1. Hg4SSe2Te (space group R3m), -1.5% biaxial strain in the (10-10) plane: r2SCAN meta-GGA atomic volume 30 A^3/atom
2. Ga2N7Sc3Y2 (space group R3m), -2.4% biaxial strain parallel to (0001): r2SCAN meta-GGA ε⊥ (normal to the (0001) plane) 1.134 %
3. CdMg7S6Se2 (space group P3m1): r2SCAN meta-GGA conduction-band effective mass 0.31 m₀
4. PbCd2HgSe4 (space group C2): HSE06 hybrid DFT atomic volume 32 A^3/atom
5. Cu2HfP2 (space group P-3m1), -1.5% biaxial strain in the (0001) plane, other dimensions held: TM calculated energy gap 0.0 eV
6. SeO2 (selenium dioxide) (space group P1): DD-r²SCANH calculated energy gap 5.8 eV
7. Al3InN2P2 (space group P3m1): PET-OMat-S (machine-learned potential) compression modulus 95 GPa
8. Ge2Os2Pu (space group I4/mmm): DFT-LDA atomic volume 17 A^3/atom
9. Cs2InF5 (space group P4/mmm): HSE06 hybrid DFT heat of formation -2.8 eV/atom
10. Li2NiO2 (space group P-3m1), two-up, one-down spin sequence: DFT-LDA net magnetic moment μ 0.1 μB per atom
11. BaCaHN (space group P63mc): HLE17 hole effective mass (harmonic mean over directions) 2.549 m₀
12. A15 Mo3Sn (space group Pm-3n): r2SCAN meta-GGA D_calc 10.18 g/cc, average nearest-neighbour interatomic distance 2.625 Å, a 5.099 Å, average distance from the Mo site to its 14 nearest neighbors 2.963 Å [experimental value: a = 5.094 Å]